formula; symmetry; expt.; theory; remark; formation energy [eV atom⁻¹]
YIn2AlN4; #6; -; HSE06 hybrid DFT; -; -0.67
LaIrGe; #109; -; HSE06 hybrid DFT; doubtful: it includes the strain energy of another functional's geometry; -0.95
ordered AlAs0.25Sb0.75; #156; -; SCAN; doubtful: it includes the strain energy of another functional's geometry; -0.28
Ni2MgSb; #225; -; MACE-MPA-0 (machine-learned potential); -; -0.24
BeCu2SnTe4; #121; -; mBEEF; doubtful: it includes the strain energy of another functional's geometry; -0.25
Sc3RuGaAl2Ge2; #38; -; DFT-LDA; -; -0.81
ordered Cs0.5K0.5Ga0.5In0.5Cl3; #146; -; optB88-vdW; -; -1.69
Sr2AgAuAsPO8; #38; -; mBEEF; -; -2.08
ordered Mg0.5Cd0.5Se; #59; -; r2SCAN meta-GGA; -; -1.04
Sc3Co6Cd2In; #12; -; r2SCAN meta-GGA; -; 0.00
PbMg2ZnSeTe3; #38; -; LAK; doubtful: it includes the strain energy of another functional's geometry; -0.61
PbSn3S4; #65; -; GGA-PBEsol; -; -0.48
ordered In0.75Ga0.25N; #215; -; DFT-LDA; -; -0.28
TiSn2Se6; P-31m; -; HSE06+D3(BJ); -; -0.65
ordered Hg0.25Zn0.75S0.25Te0.75; #160; -; r2SCAN meta-GGA; -; -0.49
ordered Cd0.5Zn0.5SiSb1.5P0.5; #1; -; r2SCAN meta-GGA; -; -0.05
Mg2Ge3S3Se2; #166; -; PET-MAD-S 1.6 (machine-learned potential); -; -0.71
LuScCu4O8; #82; -; HSE06 hybrid DFT; -; -1.63
AuCd2GaTe4; #121; -; SCAN+rVV10; -; -0.32
loellingite FeAs2; -; formation enthalpy -86 kJ/mol (powder, high-temperature calorimetry by Stolyarova); GGA-PBEsol; -; -0.35
LaSc2In3Te6; #8; -; DFT-LDA; -; -0.90
B4AsSb3; #160; -; MACE-MPA-0 (machine-learned potential); -; 0.32
MgIn2Se4; Fd-3m; -; WC; doubtful: it includes the strain energy of another functional's geometry; -0.71
SrZnSb; #12; -; WC; doubtful: it includes the strain energy of another functional's geometry; -0.65
NbPtCu2; #123; -; r2SCAN meta-GGA; -; -0.02
HgCu2Bi; #59; -; GGA-PBEsol; -; 0.13
LaIrBiO6; #149; -; r2SCAN+rVV10; -; -1.79
ScAl2N3; #71; -; DFT-LDA; doubtful: it includes the strain energy of another functional's geometry; -1.98
Ir4Sn7Pb; #215; -; HSE06 hybrid DFT; -; -0.31
rock-salt NaCl; Fm-3m; formation enthalpy -411 kJ/mol (298 K, bomb calorimetry); rev-vdW-DF2; -; -1.97
KZnSO4F; #15; -; PBEsol+D3; -; -1.92
Mo4WRu; #123; -; TPSS; -; 0.11